Calculated properties

Crystal; Symmetry; Case; Method; Remark; Result; expt.
CoFe₃; P4/mmm, no. 123; -; LAK; -; net magnetic moment μ 2.45 μB per atom; Fe0.75Co0.25 (alloy, Im-3m): saturation moment per atom 2.45 μB (magnetization)
ZnTiTeO6; Cm; -; LDA; -; Te-site bond length averaged over the 6 nearest neighbours 1.930 Å; -
AlInN2; Cm; +1.5% biaxial strain in the (001) plane, other dimensions held; r2SCAN; without LO-TO splitting; ω_max(Γ) 692 1/cm; -
chalcopyrite ZnSnAs₂; -; -; LDA; -; "Hill-averaged shear modulus G_H 32.46 GPa; E_VRH 83.23 GPa; elastic stiffness constant C11 91.44 GPa; elastic stiffness constant C12 50.05 GPa; elastic stiffness constant C13 48.96 GPa; elastic stiffness constant C33 94.14 GPa"; Young's modulus 97.7 GPa
BaFe₂PbO₆; P4/mmm, no. 123; -; PBE; doubtful; "electronic DOS in a window of about ±0.2 eV centered on the Fermi energy 0.227 states/eV per atom; spin polarization ratio near the Fermi energy -15.74 %"; -
SnBrI; -; sheet, on the lattice of PbBrI; MACE-MPA-0 (machine-learned potential); without LO-TO splitting; ω_max(Γ) 140 1/cm; -
Si₃P₄; P6₃, no. 173; -; PET-OMat-S (machine-learned potential); without LO-TO splitting; ω_max(Γ) 526 1/cm; Si3P4 (P-43m): highest zone-centre phonon 494 cm⁻¹ (nanostructure, infrared absorption)
SnSiC₂; P6₃mc, no. 186; -; r2SCAN; -; "m_h* (harmonic average over directions) 0.481 m_0; Hill-averaged shear modulus G_H 122.8 GPa; E_VRH 298.3 GPa; elastic stiffness constant C11 348.7 GPa; elastic stiffness constant C12 95.17 GPa"; -
Ge₃Si₃N₈; P-6, no. 174; (0001) in-plane biaxial strain of +1.5%; PBEsol; -; calculated band gap 2.85 eV; -
Ag₃Cu₃SnSb; Pmm2, no. 25; (001) in-plane biaxial strain of -1%; PBE; -; electronic DOS in a window of about ±0.2 eV centered on the Fermi energy 0.206 states/eV per atom; -
TaSiC2; P3m1; -2.4% uniaxial strain along [0001]; SevenNet-l3i5 (machine-learned potential); -; "strain energy 5.370 meV per atom; uniaxial stress σ (positive in tension) -5.774 GPa"; -
Zr₅Al₂C₃; R-3m, no. 166; (11-20) in-plane biaxial strain of -0.8%; PBEsol; -; calculated band gap 0.00 eV; -
Pt12ZnAl3; P4/mmm; -; PBE; -; average volume per atom 15.1 Å3/atom; -
La₂RuAlO₆; I4/m, no. 87; (001) in-plane biaxial strain of -1%; LDA; -; calculated band gap 0.00 eV; -
rhombohedral perovskite CsGeI₃; -; -; optB86b-vdW; -; m_h* (harmonic average over directions) 0.151 m_0; -
Al2TaNbO8; Cm; +1% biaxial strain in the (010) plane; PBE; doubtful; m_e* 1.63 m_0; -